crystal, space group, case, theory, remark, result, experiment
tetragonal LaMnGe, #129, "+2% [001] uniaxial strain, lateral dimensions fixed", LDA, -, net magnetic moment 0.5 μB/atom, -
TiNb3O8, P-3m1, -, rev-vdW-DF2, -, formation energy -2.6 eV/atom, -
rhombohedral ZnBi2Te, #160, -, HSE06+D3(BJ), -, formation energy -0.1 eV/atom, -
Al2Sn2O7, C2/c, on the lattice of Al2Ge2O7, GGA-PBEsol, -, mean electron effective mass 0.32 m_e, -
ZrNbTa2Ge2, P4mm, -, PBEsol+DMFT, -, largest lasting moment of a d shell in the paramagnet 0.100 μB; largest instantaneous moment of a d shell 1.736 μB; mass enhancement of the quasiparticles 1.044, -
hexagonal tungstic oxide, #191, -, GGA-PBEsol, -, volume 15 Å³/atom, volume = 14.99 Å³/atom (diffraction)
cubic K3SF, #221, -, r²SCAN, -, onset of strong absorption (10 per μm) 4.109 eV; reflectance at 589 nm 8.988 %; refractive index at 589 nm 1.856; extinction coefficient at 589 nm 0.000; refractive index at 193 nm 1.306; extinction coefficient at 193 nm 1.412, -
triclinic Fe3As2O8, #2, under biaxial strain of +1% in the (001) plane, GGA-PBEsol, -, "density of states within about 0.4 eV of the Fermi level 0.527 states/eV per atom; spin polarisation near the Fermi level -98.28 %; largest spin moment on one atom 3.437 μB; energy relative to the unstrained cell 1.221 meV/atom; mean in-plane stress, positive in tension 1.568 GPa", -
tetragonal Ba2MnSeO6, #123, -, HSE06, not the ground state, net magnetic moment 0.4 μB/atom, -
Pb4H6Cl10Si4, P-1, -, LDA, -, calculated smallest direct gap 2.141 eV, -
monoclinic Sn2H2Cl4, #14, -, r²SCAN, -, calculated smallest direct gap 3.700 eV, -
monoclinic CrAuSe4, #10, magnetic configuration: parallel, LDA, -, volume 21 Å³/atom, -
AgTl5, I4/mcm, -, PET-OMat-S (machine-learned potential), -, bulk modulus 25 GPa, -
monoclinic TaW2Ti4Cr2, #12, -, GGA-PBEsol, -, bulk modulus 185 GPa, -
ZnTe, P63/mmc, -, MGGAC, -, density of states within about 0.2 eV of the Fermi level 0.224 states/eV per atom; mean Fermi velocity 4.520 10⁵ m/s, -
monoclinic SiGe5N8, #6, +3.6% [001]/[010] shear strain, mBJ, -, mean electron effective mass 0.33 m_e, -
rhombohedral GeI3, #148, -, LDA, -, volume 38 Å³/atom, -
Cd2Hg2SSe3, P3m1, -, Stillinger-Weber (force field), -, bulk modulus 56 GPa, -
monoclinic KAlSeTe, #9, -, HSE06, -, energy relative to the I212121 order -12.63 meV/atom, -
Heusler TiRu2Ga, -, -, GGA-PBEsol, -, elastic constant C44 112.9 GPa; Poisson's ratio (Hill average) 0.317; longitudinal speed of sound in a polycrystal 6.153 km/s; transverse speed of sound in a polycrystal 3.183 km/s; elastic Debye temperature 443.2 K, -
cubic TiMnCoGa, #216, "-2.4% biaxial strain in (001), no Poisson relaxation", AM05, -, calculated band gap 0.0 eV, -
orthorhombic Ta4IrCu3, #47, +1.5% [010] uniaxial strain, SG4, -, "density of states within about 0.2 eV of the Fermi level 0.736 states/eV per atom; energy relative to the unstrained cell 0.991 meV/atom; uniaxial stress, positive in tension 1.634 GPa", -
C10H16N2S2, P-1, at 1 GPa, rVV10, -, volume 9 Å³/atom, -
rhombohedral Mn3MoO6, #148, -, HSEsol, -, net magnetic moment 1.5 μB/atom, -
orthorhombic WIr5, #38, -, r²SCAN, -, volume 15 Å³/atom, -
trigonal Ga3B3As4P2, #156, -, SevenNet-l3i5 (machine-learned potential), -, shear modulus (Hill average) 38.11 GPa; Young's modulus (Hill average) 99.17 GPa; elastic constant C11 128.9 GPa; elastic constant C12 56.06 GPa; elastic constant C13 50.55 GPa; elastic constant C33 182.7 GPa, -
triclinic BaSrIn4O8, #1, -, MACE-MPA-0 (machine-learned potential), -, bulk modulus 76 GPa, -
rhombohedral BaPd4O8, #166, -, GGA-PBEsol, -, lowest optical phonon at the zone centre (negative if imaginary) -143.8 cm⁻¹, -
monoclinic Ge4SSe2Te, #10, -, SevenNet-l3i5 (machine-learned potential), without LO-TO splitting, highest zone-center phonon frequency 189 cm-1, -
Ti3Se5Te, R3, -, r2SCAN+D3(BJ), -, formation energy -1.2 eV/atom, -
monoclinic PtSnSe3, #12, +5.4% [100]/[010] shear strain, rev-vdW-DF2, -, mean electron effective mass 0.24 m_e, -
orthorhombic Pt3Pd7, #38, -, MN15-L, -, density of states within about 0.2 eV of the Fermi level 1.762 states/eV per atom, -